{"formula": "InGa₂AlP₄", "sg": "Pm", "xc": "PET-OMAD-S (machine-learned potential)", "volume [Å³/atom]": 21.4}
{"formula": "β-molybdenum disilicide", "experiment": "MoSi2 (I4/mmm): formation enthalpy = -130 kJ/mol, or -0.449 eV/atom", "xc": "PET-OMat-S (machine-learned potential)", "energy of formation [eV/atom]": -0.45}
{"formula": "LaAu", "sg": "Cmcm", "case": "-0.5% biaxial strain in the (001) plane", "xc": "PET-OMat-S (machine-learned potential)", "remark": "without LO-TO splitting", "top optical phonon [cm-1]": 115}
{"formula": "NbMo", "sg": "Pm3̄m", "case": "with the lattice vectors of WMo", "xc": "DFT-PBEsol", "remark": "without LO-TO splitting", "top optical phonon [cm-1]": 287}
{"formula": "TiAsCl", "sg": "P3m1", "case": "(0001) plane strained biaxially by -1%", "xc": "PBEsol0", "theoretical smallest direct gap [eV]": 2.115}
{"formula": "BaSrZr₂O₆", "sg": "Amm2", "xc": "vdW-DF2", "remark": "doubtful: it includes the strain energy of another functional's geometry", "energy of formation [eV/atom]": -3.69}
{"formula": "CsCl-type ruthenium monosilicide", "sg": "Pm3̄m", "case": "(110) plane strained biaxially by +3%", "xc": "vdW-DF-C09", "lowest optical phonon at the zone centre (negative if imaginary) [cm⁻¹]": 121.4}
{"formula": "HfTiCl₆", "sg": "P312", "case": "at 3 gigapascals", "xc": "DFT (LDA)", "net moment [μB/atom]": 0.25}
{"formula": "Nb2S2SeTe", "sg": "P3m1", "case": "P3m1 order with 8% unlike pairs", "xc": "optB86b-vdW", "density of states within about 0.4 eV of the Fermi level [states/eV per atom]": 0.703}
{"formula": "Ba₃RhMn₂O₉", "sg": "R3m", "xc": "DFT-PBE", "largest spin moment on one atom [μB]": 2.503}
{"formula": "Ba₂PtAuAs₂", "sg": "P6̄m2", "case": "(112̄0) plane strained biaxially by -1.5%", "xc": "DFT-PBE", "remark": "doubtful", "energy relative to the unstrained cell [meV/atom]": 3.814}
{"formula": "SnGeSi₂O₈", "sg": "Immm", "case": "[001]–[100] shear strain: +3%", "xc": "DFT-PBEsol", "mean distance to the nearest neighbour [Å]": 1.819, "shortest distance from Si to its first shell of neighbours [Å]": 1.785, "longest distance from Si to its first shell of neighbours [Å]": 1.893}
{"formula": "MgCdGa₄O₈", "sg": "F4̄3m", "xc": "DFT-PBEsol", "Poisson's ratio (Hill average)": 0.335, "longitudinal speed of sound in a polycrystal [km/s]": 6.660, "transverse speed of sound in a polycrystal [km/s]": 3.320, "elastic Debye temperature [K]": 498.6}
{"formula": "Cd2SSe", "sg": "P3m1", "xc": "LDA (VWN)", "theoretical smallest direct gap [eV]": 0.403}
{"formula": "Na2NiGe2O6", "sg": "Fdd2", "xc": "PBE+U", "largest spin moment on one atom [μB]": 1.790}
{"formula": "Li₂TaO₂", "sg": "P3̄m1", "case": "[010]–[100] shear strain: +4.5%", "xc": "DFT-PBEsol", "energy relative to the unstrained cell [meV/atom]": 2.874, "shear stress [GPa]": 2.846}
{"formula": "alpha-cristobalite-like carbon dioxide", "xc": "PBE+D3", "remark": "doubtful: it includes the strain energy of another functional's geometry", "energy relative to the C2 structure [meV/atom]": 5.00}
{"formula": "TaW3", "sg": "Ama2", "xc": "optB88-vdW", "volume [Å³/atom]": 16.8}
{"formula": "Hf₂S₃Se", "sg": "Imm2", "xc": "DFT (r2SCAN)", "remark": "doubtful: it includes the strain energy of another functional's geometry", "energy of formation [eV/atom]": -1.75}
{"formula": "Mg₄GeSiO₈", "sg": "P3m1", "xc": "DFT-PBEsol", "volume [Å³/atom]": 10.7}
{"formula": "ScPb₂NbO₆", "sg": "P4/mmm", "xc": "revPBE", "remark": "doubtful", "hole mass (harmonic mean over directions) [m_e]": 0.480}
{"formula": "TaGaAs", "sg": "C2", "xc": "DFT-PBEsol", "density of states within about 0.2 eV of the Fermi level [states/eV per atom]": 0.429}
{"formula": "GeSi₂", "sg": "Cm", "case": "uniaxial [010] strain of +1.6%", "xc": "Tersoff (force field)", "energy relative to the unstrained cell [meV/atom]": 2.141, "uniaxial stress, positive in tension [GPa]": 1.890}
{"formula": "WMn", "sg": "R-3m", "xc": "DFT-PBEsol", "remark": "not the ground state", "density of states at the Fermi level [states/eV per atom]": 1.173, "mean Fermi velocity [10⁵ m/s]": 4.128, "spin polarisation near the Fermi level [%]": 11.37, "largest spin moment on one atom [μB]": 1.569}
{"formula": "tetrataenite (NiFe)", "case": "(100) plane strained biaxially by -1.5%", "xc": "EAM (force field)", "energy relative to the unstrained cell [meV/atom]": 4.754, "mean in-plane stress, positive in tension [GPa]": -4.581}
{"formula": "Hg₂SeS", "sg": "P4̄m2", "xc": "Stillinger-Weber (force field)", "volume [Å³/atom]": 26.6}
{"formula": "germanium carbide", "sg": "P3m1", "xc": "PET-MAD-S 1.6+D3(BJ) (machine-learned potential)", "bulk modulus [GPa]": 184}
{"formula": "VS2", "case": "sheet, +2.4% biaxial strain in its plane", "xc": "DFT-PBEsol", "spin polarisation near the Fermi level [%]": 3.98, "largest spin moment on one atom [μB]": 0.390}
{"formula": "cesium dichloroiodide", "sg": "R3̄m", "experiment": "formation enthalpy = -511 kJ/mol, or -1.324 eV/atom (powder, reaction calorimetry with aqueous silver nitrate)", "xc": "DFT (LDA)", "energy of formation [eV/atom]": -1.45}
{"formula": "PbSn", "sg": "R3̄m", "case": "under biaxial strain of +3% in the (101̄0) plane, other dimensions fixed", "xc": "DFT-PBEsol", "theoretical band gap [eV]": 0.00}
{"formula": "Cd₅S₄Te", "sg": "R3m", "case": "uniaxial [0001] strain of -0.75%", "xc": "DFT-PBEsol", "lattice constant a [Å]": 4.220, "lattice constant c [Å]": 51.41, "density [g/cm³]": 5.138, "mean distance to the nearest neighbour [Å]": 2.545, "shortest distance from Te to its first shell of neighbours [Å]": 2.732, "longest distance from Te to its first shell of neighbours [Å]": 2.797}
{"formula": "La₂FeAlO₆", "sg": "R3̄", "xc": "SevenNet-0 (machine-learned potential)", "lowest optical phonon at the zone centre (negative if imaginary) [cm⁻¹]": 42.89}